DFT results

Within DFT (r2SCAN), Mn$_{3}$AlC$_{2}$ in P6$_{3}$/mmc is found to have a crystallographic density D$_{x}$ of 5.69 g cm⁻³, a ΔE vs. competing phases of 50 meV atom⁻¹, a cohesion energy of 4.86 eV/atom and an electronic DOS g(E$_{F}$) of 0.18 per eV per atom.
Te$_{2}$Se$_{2}$O$_{3}$ in P-1 was studied in r2SCAN+rVV10, where its mean atomic volume equals 23 Å3/atom.
CeTiGe$_{2}$ in I4$_{1}$/amd was studied in DFT (r2SCAN) (remark: the magnetic order is undecided), where its net spin moment equals 0.0 μB per atom.
Within r2SCANh, Rb$_{3}$Au$_{3}$Bi$_{2}$ in R-3m is found to have a mean atomic volume of 35 Å3/atom.
TiRhAs in Pnma was studied in HSE06 with spin-orbit coupling, where its HSE06 band gap including spin–orbit coupling equals 0.00 eV and its signed inversion gap at the HSE06 level (positive if normal, negative if inverted) equals -1.64 eV.
Mn2Sb2O7 in Fd-3m was studied in r2SCAN+U, where its bulk modulus K equals 174 GPa.
MnO(OH)·H2O in P1 was studied in r2SCAN+U, where its net moment per magnetic atom from an unconstrained noncollinear calculation equals 0.00 μB.
Within DFT (r2SCAN), Mg$_{3}$MoN$_{4}$ in P-1 is found to have a crystallographic density D$_{x}$ of 4.57 g cm⁻³ and a cohesion energy of 4.64 eV/atom.
Within DFT (r2SCAN), SrTiCu in P4/nmm is found to have a heat of formation of 0.2 eV/atom.
Within DFT (r2SCAN), Ag$_{3}$PdGaO$_{4}$ in P2/m is found to have a heat of formation of -0.8 eV/atom.
Within r2SCAN+U, MnZrO$_{3}$ in R-3 is found to have a heat of formation of -3.1 eV/atom.
Ba$_{3}$Sr$_{5}$Si$_{16}$ in Pm was studied in hybrid DFT (HSE06), where its calculated lowest direct bandgap equals 1.34 eV and its calculated band gap including spin-orbit coupling equals 1.18 eV.
Within r2SCAN+U, ZrTiO$_{3}$ in Cc is found to have a heat of formation of -3.3 eV/atom.
RbTc$_{4}$O$_{8}$ in I4/m was studied in DFT (r2SCAN), where its heat of formation equals -1.7 eV/atom.
AuCrS2 in P63/mmc was studied in hybrid DFT (HSE06), where its largest atomic magnetic moment equals 2.83 μB, its saturation magnetization equals 0.00 T and its min(E$_{non}$-FM) − E$_{FM}$ equals -5 meV per magnetic atom.
Rh$_{4}$O$_{3}$ in P-4m2 was studied in DFT (r2SCAN) (remark: the magnetic order is undecided), where its net spin moment equals 0.2 μB per atom.
Y4TiF16 in P-1 was studied in r2SCAN+rVV10, where its heat of formation equals -4.3 eV/atom.
AlN in Fm-3m was studied in DFT-PBEsol, where its crystallographic density D$_{x}$ equals 4.11 g cm⁻³ and its ΔE vs. competing phases equals 103 meV atom⁻¹. Experimentally, AlN (wurtzite, P63mc) has a density of 3.25 g/cm³ (300 K).
LiB$_{2}$H$_{7}$ in P4$_{1}$22 was studied in DFT (r2SCAN), where its heat of formation equals -0.2 eV/atom.
Within DFT (r2SCAN), SrHfPtAu$_{2}$ in Pmmn is found to have a heat of formation of -0.8 eV/atom.
Within r2SCANh, In2Te3 in P6122 is found to have a mean atomic volume of 38 Å3/atom. When In2Te3 (F-43m) is measured, the volume is 35.18 Å³/atom (diffraction).
Within r2SCAN+rVV10, RuIrO$_{5}$ in P4$_{2}$/mnm (remark: the magnetic order is undecided) is found to have a net spin moment of 0.0 μB per atom.
Within DFT (r2SCAN), the (21-30) surface of CoAuO2 in P63/mmc (no spin) is found to have a surface energy per unit area of 1.6 J/m².
Within DFT (r2SCAN), Rh$_{3}$Sn in Pmmn is found to have a bulk modulus K of 223 GPa.
KTlBiF$_{6}$ in Pmmm was studied in HSEsol, where its heat of formation equals -2.4 eV/atom.
Within DFT (r2SCAN), La2ScN3 in P21/m is found to have a net spin moment of 0.0 μB per atom.
Within DFT (r2SCAN), half-Heusler ScNiSb in F-43m is found to have a mean atomic volume of 19 Å3/atom.
Within r2SCAN+rVV10, Pr$_{2}$Cd$_{3}$Sb$_{4}$ in Cmcm (remark: 4f moments left out) is found to have a net spin moment of 0.0 μB per atom.
AcNiO$_{2}$ in P4/mmm was studied in DFT (r2SCAN), where its modulus of elasticity in shear equals 71 GPa and its Young's modulus equals 183 GPa.
Cu2O3 in C2/m was studied in DFT (r2SCAN), where its crystallographic density D$_{x}$ equals 5.85 g cm⁻³, its cohesion energy equals 3.81 eV/atom and its electronic DOS g(E$_{F}$) equals 0.086 per eV per atom.
Within DFT (r2SCAN), Sr$_{8}$Mo$_{6}$O$_{21}$ in P1 is found to have a largest atomic magnetic moment of 0.80 μB, a saturation magnetization of 0.00 T and a magnitude of the spin polarisation P at the Fermi energy of 10 %.
TiSbCO$_{5}$ in P2$_{1}$/c was studied in r2SCAN+U+rVV10, where its crystallographic density D$_{x}$ equals 4.46 g cm⁻³ and its ΔE vs. competing phases equals 52 meV atom⁻¹.